* α-quartz GeO2 in P3221, +2% biaxial strain in the (0001) plane: LAK volume 14.3 Å³/atom [expt.: unstrained GeO2 (P3121): volume = 13.54 Å³/atom (298 K, diffraction)]
* wurtzite InP in P63mc: PET-MAD-S 1.6 (machine-learned potential) volume 25.7 Å³/atom [expt.: InP (F-43m): volume = 25.03 Å³/atom (diffraction)]
* Sr2TiSnO6 in Fm-3m, (001) biaxial strain, ε = +2%: PET-MAD-S 1.6 (machine-learned potential) volume 13.0 Å³/atom
* C in Fd-3m, +2% biaxial strain in the (001) plane: r2SCAN volume 5.9 Å³/atom [expt.: unstrained C (Fd-3m): volume = 5.67 Å³/atom (313 K, diffraction)]
* B1 PbS, at 2 gigapascals: MACE-MPA-0 (machine-learned potential) volume 26.3 Å³/atom [expt.: PbS (Fm-3m) at ambient pressure: volume = 26.15 Å³/atom (diffraction)]
* MgNiO2 in R-3m, (0001) biaxial strain, ε = +2.4%: MACE-MPA-0 (machine-learned potential) volume 10.0 Å³/atom
* Ba3ZnP2Te in P4/mmm: MACE-MPA-0 (machine-learned potential) volume 37.0 Å³/atom
* Ta3Mo3C4 in P3m1, (0001) biaxial strain, ε = -0.8%: PBE volume 12.2 Å³/atom
* W2TiVS8 in Cmm2: r2SCAN volume 18.6 Å³/atom
* CaCu2O2 in I41/amd, +0.8% uniaxial strain along [110]: LDA volume 12.2 Å³/atom
* CaS3 in Pmm2, at 1 gigapascals: PBE (remark: doubtful: the k-mesh, or the interpolation on it, may be too coarse) volume 21.7 Å³/atom
* Ga5AlN6 in P3m1: PBE volume 11.6 Å³/atom
* In3AlSb3As in Pm: PET-OMat-S (machine-learned potential) volume 33.0 Å³/atom
* GaB3N4 in Imm2, at 3 gigapascals: GFN1-xTB (tight binding) volume 10.1 Å³/atom
* AgTe in Pnma, (001) biaxial strain, ε = -2.4%: PBE volume 26.9 Å³/atom [expt.: unstrained AgTe (Pnma): volume = 25.74 Å³/atom (diffraction)]
* gamma′-Ni3Al in Pm-3m, at 8 GPa: PBEsol volume 10.5 Å³/atom
* Al2PN in R3m: PBE volume 15.3 Å³/atom
* NbNiSi in F-43m: PBE volume 15.2 Å³/atom
* CsSrCl3 in Cmcm: PBEsol volume 33.0 Å³/atom
* ScAlO3 in R-3c, at 15 GPa: rigid-ion Morse (force field) volume 9.2 Å³/atom [expt.: ScAlO3 (Pnma) at ambient pressure: volume = 9.30 Å³/atom (293 K, diffraction)]
* HfZrTi2S8 in P3m1: optB88-vdW volume 21.0 Å³/atom
* AlRh2 in I4/mmm: r2SCAN volume 13.5 Å³/atom
* LiAlO2 in P41212: r2SCAN volume 10.4 Å³/atom [expt.: volume = 10.43 Å³/atom (345 K, diffraction)]
* Ti2TaHfSi4 in Pmmm: PBEsol volume 15.2 Å³/atom
* Al2SeS in P-3m1: LDA volume 22.4 Å³/atom
* In2PAs in P3m1, uniaxial strain ε = -0.5% along [0001]: PET-OMat-S (machine-learned potential) volume 28.0 Å³/atom
* Zr5CuSn3 in P63/mcm, uniaxial strain ε = -3% along [11-20]: PET-OMAD-S (machine-learned potential) volume 20.2 Å³/atom
* CdMnTi2O6 in R-3, R-3 order with 0% unlike pairs: PBE (remark: not the ground state) volume 11.6 Å³/atom
* SnGe3 in P3m1: PBEsol volume 25.7 Å³/atom
* ZnMnS2 in Cm: AM05 volume 19.9 Å³/atom
* Sn2GeSi4 in R3m: PBE volume 24.9 Å³/atom
* MgZnO2 in P3m1: MACE-MPA-0 (machine-learned potential) volume 12.3 Å³/atom